DD-r2SCANH gives BeSe2Zn (space group I-42d) (+4.5% shear strain between [110] and [001]) a theoretical minimum direct band gap of 3.923 eV. HSE06 gives AlAs2B (space group P-4m2) (+1% biaxial strain in the (001) plane, other dimensions held) a theoretical minimum direct band gap of 1.488 eV. LDA gives P (elemental phosphorus) (space group R-3m) (at 4 GPa) a theoretical minimum direct band gap of 1.660 eV. In experiments on P (orthorhombic layered black phosphorus, Cmce) at ambient pressure, the band gap is 0.3 eV (electrical measurements). HSE06 predicts that Cd3S4SeZn2 (space group R3m) (-1% uniaxial strain along [11-20]) has a theoretical minimum direct band gap of 1.690 eV, a strain energy of 0.455 meV atom⁻¹ and an applied uniaxial stress (σ > 0 for tension) of -0.614 GPa. r²SCAN gives Ga2PoS4 (space group I4/m) (+1.2% biaxial strain in the (001) plane) a theoretical minimum direct band gap of 2.287 eV. r2SCAN+D3(BJ)-ATM gives Ruddlesden-Popper Sr2TiO4 (space group I4/mmm) (+1.2% shear strain between [110] and [001]) a theoretical minimum direct band gap of 2.586 eV. GW (G0W0 from r2SCAN) gives AlB2N3 (space group Cmc21) a theoretical minimum direct band gap of 6.526 eV. PBEsol predicts that Ca3Se4Sn (space group P4/mmm) (-0.8% biaxial strain in the (001) plane) has a theoretical minimum direct band gap of 0.204 eV. HISS gives Cd3MgS4 (space group Amm2) a theoretical minimum direct band gap of 3.026 eV. HISS predicts that Cl2Rb (space group C2/m) (on the lattice of CsCl2) has a theoretical minimum direct band gap of 5.253 eV. DSH predicts that cubic perovskite potassium tantalum oxide (started as Pm-3m) has a theoretical minimum direct band gap of 5.074 eV. When it is measured, the smallest direct gap is 4.35 eV (single crystal, spectroscopic ellipsometry). HSE06@PBE gives B1 caesium fluoride (+1.6% uniaxial strain along [001]) a theoretical minimum direct band gap of 7.702 eV. HSE06 predicts that AlAsB2P2 (space group Imm2) has a theoretical minimum direct band gap of 1.040 eV. PBEsol predicts that Hf3N4 (trihafnium tetranitride) (space group C2/m) has a theoretical minimum direct band gap of 0.909 eV. When Hf3N4 (cubic (c-Hf3N4), I-43d) is measured, the band gap is 1.8 eV. HSE06 gives Ba2TlIO6 (space group R3) (on the lattice of Sr2TlIO6) a theoretical minimum direct band gap of 3.103 eV. HSE06 predicts that MgScAlO4 (space group Imma) has a theoretical minimum direct band gap of 6.023 eV. evGW@r2SCAN gives alpha-trisilicon tetranitride a theoretical minimum direct band gap of 6.905 eV. Experimentally, it has an optical gap of 5.6 eV (powder, diffuse reflectance edge). r²SCAN predicts that N2ScY (space group Cmmm) (on the lattice of ScInN2) has a theoretical minimum direct band gap of 0.522 eV. QSGW predicts that trigonal elemental selenium (space group P3121) (+1.12% shear strain between [0001] and [1-100]) has a theoretical minimum direct band gap of 2.093 eV. As measured, unstrained Se (P3221) has a smallest direct gap of 1.95 eV (at an unstated temperature). PBEsol+D3(BJ) predicts that CaFNSr (space group R3m) has a theoretical minimum direct band gap of 1.648 eV. HSE03+SOC gives Sr2Ta2O7 (space group C2/m) a theoretical minimum direct band gap of 6.057 eV. In experiments on Sr2Ta2O7 (Cmcm), the band gap is 4.55 eV (powder). HSE06 predicts that Sr2PbSe3 (space group P-3m1) has a theoretical minimum direct band gap of 2.389 eV. LDA (VWN)+SOC gives BrH2La (space group R-3m) (at 6 GPa) a theoretical minimum direct band gap of 2.621 eV. HSE06+D3(BJ) predicts that HfSe3 (hafnium triselenide) (space group P21/m) (+2.25% shear strain between [100] and [010]) has a theoretical minimum direct band gap of 1.024 eV, a strain energy of 1.205 meV atom⁻¹ and a shear stress τ of 0.753 GPa.